Calculated properties

1. rhombohedral MnVTe3 (R-3, #148): r²SCAN+rVV10 magnetization M 1.21 μB/atom
2. Ba2ZnV2O8 (P21/c): r²SCAN+U shear modulus 28 GPa, Young's modulus (Y) 75 GPa
3. hexagonal Ti2AlN (P63/mmc, #194): r²SCAN average volume per atom 13.1 Å³/atom
4. LiH9C5O2 (P21/c): r²SCAN+rVV10 self-trapped hole (STH) level above E_v 2.15 eV, self-trapping energy for holes 0.91 eV
5. rhombohedral YScS2 (R-3m, #166): r²SCAN+rVV10, from the elastic constants longitudinal sound velocity v_l (polycrystalline average) 6.41 km/s, polycrystalline shear wave velocity v_s 3.51 km/s, Θ_D (elastic) 416 K
6. orthorhombic Ba4MgSi2N6 (Fddd, #70): r²SCAN+rVV10 B_0 85 GPa
7. tetragonal Mg3ZnTe4 (I-42m, #121): G0W0@r²SCAN (with r²SCAN's spin-orbit coupling added) computed direct QP gap (G₀W₀+SOC) 3.41 eV, lowest direct bandgap relative to the fundamental bandgap (one-shot GW with spin-orbit interaction) 0.00 eV
8. orthorhombic Au2Ga (Cmc21, #36): PBEsol average volume per atom 16.8 Å³/atom [experiment: volume = 16.81 Å³/atom (diffraction)]
9. orthorhombic MgVO3 (Cmcm, #63): HSE06 computed smallest direct gap 4.25 eV, mass density 2.96 g/cc, energy relative to competing phases -47 meV per atom
10. Gd3Ga5O12 (Ia-3d), interstitial Se: r²SCAN (remark: with the framework broken) single-atom selenium binding energy in the host -5.19 eV
11. tetragonal Ta2W3 (P4/nmm, #129), spin polarization neglected: r²SCAN formation enthalpy -0.09 eV per atom
12. trigonal Ba7Nb4MoO20 (0001) surface (P-3m1, #164), slab: large: the study of adsorption in HSE06+D4 (starting from r²SCAN's structures) adsorption energy E_ads of CO calculated using HSE06 with the D4 dispersion correction -0.27 eV
13. monoclinic Fe2Al (C2/m, #12): r²SCAN average volume per atom 12.5 Å³/atom
14. CsTmZnTe3 (Cmcm), (010) surface: r²SCAN+rVV10 (remark: 4f levels left out) VBM depth below vacuum 2.59 eV
15. wurtzite-kesterite Cu2ZnSiS4: r²SCAN+rVV10 formation enthalpy -0.68 eV per atom
16. γ-MoC (P-6m2): r²SCAN computed VBM–CBM gap 0.00 eV [experiment: MoC (NaCl type, Fm-3m): band gap = 0 eV (a metal, no gap)]
17. Cu24CrSn3W4S32 (I-42m): r²SCAN mass density 5.17 g/cc, energy relative to competing phases 54 meV per atom, E_coh per atom 4.09 eV per atom, N(E_F) 0.00 per eV per atom
18. orthorhombic Ba2CdS3 (001) surface (Pnma, #62): HSE06, as a correction to r²SCAN+rVV10 (remark: from the mean of two faces 1.1 eV apart) ionization energy I from DFT-HSE06 5.33 eV, depth of the HSE06 conduction band minimum below the vacuum level 2.17 eV
19. tetragonal CuHg2AlSe4 (I-4, #82): HSE06 computed smallest direct gap 0.84 eV
20. tetragonal NbNi9Sn2 (P4/mmm, #123): r²SCAN shear modulus 90 GPa, Young's modulus (Y) 235 GPa
21. DyTl3 (Pm-3m), (111) surface: r²SCAN (remark: on (111), with the saddle 0.07 eV below the gas) activation barrier E_a for dissociative adsorption of H2O(g) calculated with the r2SCAN functional 0.00 eV
22. monoclinic Nb2Te3 (C2/m, #12), S_i: r²SCAN+rVV10 (remark: for that concentration alone) single-atom sulfur binding energy in the host -0.47 eV
23. Sr5InAl5 (P-6m2): r²SCAN average volume per atom 29.3 Å³/atom
24. monoclinic Na2CdSiO4 (Pc, #7): r²SCAN shear modulus 27 GPa, Young's modulus (Y) 72 GPa
25. ZrAsS (P4/nmm): r²SCAN+rVV10 computed VBM–CBM gap 0.00 eV
26. pyrochlore Y2Hf2O7 (Fd-3m, #227): DD-r²SCANH with spin-orbit coupling DD-r2SCANH minimum direct gap minus fundamental gap 0.00 eV
27. hexagonal KZnSb (11-20) surface (P63/mmc, #194): r²SCAN γ_surf 0.47 J m-2
28. tetragonal FePt2Cu (I4/mmm, #139): r²SCAN formation enthalpy -0.33 eV per atom
29. orthorhombic ZnSiAsP (I212121, #24): r²SCAN+rVV10, without spin-orbit coupling, averaged at 300 K, over all directions avg. m_h* 0.42 mₑ
30. tetragonal Pd6CuSn2 (301) surface (P42/mnm, #136): BEEF-vdW, on RPBE's structures BEEF-vdW adsorption energy of OH 0.36 eV, BEEF-vdW adsorption energy of OOH 3.52 eV, BEEF-vdW adsorption energy of OH relative to that of OOH -3.17 eV
31. tetragonal Fe6AlSn (111) surface (P4/mmm, #123): r²SCAN work function 4.30 eV
32. monoclinic Co3O2F4 (P21/c, #14), start: HSE06: spin-polarised G0W0@HSE06 onset of empty d states above E_C in HSE06-based G0W0 0.00 eV